Mg$_2$ZnSeTe$_2$ (I-4m2) was studied in PET-MAD-S 1.6 (machine-learned potential), where its shear modulus (Hill average) equals 18.19 GPa, its Young's modulus (Hill average) equals 47.86 GPa, its elastic constant C11 equals 72.56 GPa, its elastic constant C12 equals 20.19 GPa, its elastic constant C13 equals 36.03 GPa and its elastic constant C33 equals 58.82 GPa.
Al4PAsSb2 (Pmm2) was studied in DFT-PBEsol, where its hole mass (harmonic mean over directions) equals 0.224 m_e, its shear modulus (Hill average) equals 34.04 GPa, its Young's modulus (Hill average) equals 86.90 GPa, its Poisson's ratio (Hill average) equals 0.276 and its Vickers hardness (empirical estimate) equals 5.140 GPa.
Within MACE-MPA-0 (machine-learned potential), Ba$_2$PdAuP$_2$ (P-6m2) is found to have a formation energy of -0.91 eV per atom.
Within GFN1-xTB (tight binding), Al$_5$P$_2$As$_3$ (I-4m2) is found to have a shear modulus (Hill average) of 31.56 GPa, a Young's modulus (Hill average) of 82.12 GPa, an elastic constant C11 of 118.7 GPa, an elastic constant C12 of 32.09 GPa, an elastic constant C13 of 55.33 GPa and an elastic constant C33 of 96.10 GPa.
CsTiO$_6$Cl (P312) (biaxially strained by -2.4% in the (0001) plane) was studied in DFT (LDA), where its energy relative to the unstrained cell equals 14.65 meV/atom and its mean in-plane stress, positive in tension equals -6.499 GPa.
KNbS$_3$ (R-3) was studied in MACE-MPA-0 (machine-learned potential), where its formation energy equals -1.03 eV per atom.
Within HSE06+D3, Hf$_2$ZrS$_3$Se$_3$ (P3m1) (under 0.5 GPa pressure) is found to have a change in volume of -2.246 %.
AlInGaBAs$_4$ (Pm) (under 6 GPa pressure) was studied in DFT-HSE06, where its longest distance from Ga to its first shell of neighbours equals 2.467 Å and its change in volume equals -6.482 %.
K$_2$PtS$_2$ (Immm) was studied in DFT (LDA), where its volume equals 22.4 Å³ per atom. Measurements on it find a volume of 23.82 Å³/atom (diffraction).
AgCs$_2$GaF$_6$ (P-3m1) was studied in DFT-PBEsol, where its electron effective mass equals 0.57 electron masses.
ullmannite-type IrSbSe was studied in DFT-r2SCAN, where its bulk modulus equals 143 GPa.
Within PET-OMAD-S+D3(BJ) (machine-learned potential), CsRb$_2$Mg$_3$H$_9$ (R3m) is found to have a bulk modulus of 28 GPa.